DFT results

With r²SCAN-L, we obtain for B11 TiAu (space group P4/nmm) a mean atomic volume of 17.1 A^3/atom. When TiAu (Pm-3m) is measured, the volume is 17.23 Å³/atom (diffraction).